{"formula": "CuO", "sg": "P42/mmc", "xc": "PBEsol", "atomic volume [Å³ per atom]": 11, "experiment": "CuO (C2/c): volume = 10.13 Å³/atom (diffraction)"}
{"formula": "Sr2TiPbO6", "sg": "Amm2", "case": "at 9 GPa", "xc": "PBE", "atomic volume [Å³ per atom]": 13}